r²SCAN+U predicts that the francium nickel iron oxide Fr2NiFeO4 in P21/m has a volume of 19 Å³ per atom.

r²SCAN+rVV10 predicts that B2As in C2/m has a volume of 13 Å³ per atom.

r2SCAN predicts that GdB2C in Pbam has a volume of 11 Å³ per atom.

r2SCAN predicts that the sodium vanadium oxide NaV6O15 in Cm has a volume of 12 Å³ per atom.

r²SCAN+rVV10 predicts that MoSi2O6 in C2/m (without spin polarization) has a volume of 12 Å³ per atom.

r²SCAN+U+rVV10 gives the nickel molybdenum oxide NiMo2O7 in I41/amd a volume of 15 Å³ per atom.

r²SCAN+U gives the lanthanum titanium ruthenium oxide LaTiRuO6 in P312 a volume of 13 Å³ per atom.

r²SCAN+rVV10 predicts that ZrSnSiO6 in P-31c has a volume of 11 Å³ per atom.

r²SCAN+rVV10 predicts that MnSb2Se5 in P1 has a volume of 26 Å³ per atom.

r²SCAN+rVV10 gives BeGeW2Te6 in Cmmm a volume of 27 Å³ per atom.

r2SCAN gives BaNi3Se4 in P21/m a volume of 25 Å³ per atom.

r²SCAN+rVV10 predicts that the aluminum selenide Al2Se3 in Pmmn (without spin polarization) has a volume of 26 Å³ per atom. Experiment gives Al2Se3 (Cc) a volume of 24.63 Å³/atom (diffraction).

r2SCAN predicts that the lanthanum palladium iridium oxide La2PdIrO6 in P21/c has a volume of 14 Å³ per atom.

r²SCAN+rVV10 gives zinc-blende InSb in F-43m a volume of 35 Å³ per atom. Measurements on InSb (F-43m) find a volume of 33.85 Å³/atom (diffraction).

r2SCAN gives the manganese aluminum silicide MnAlSi2 in P21/c a volume of 14 Å³ per atom.

r2SCAN predicts that Fe2Ni2Ir in C2/m has a volume of 12 Å³ per atom.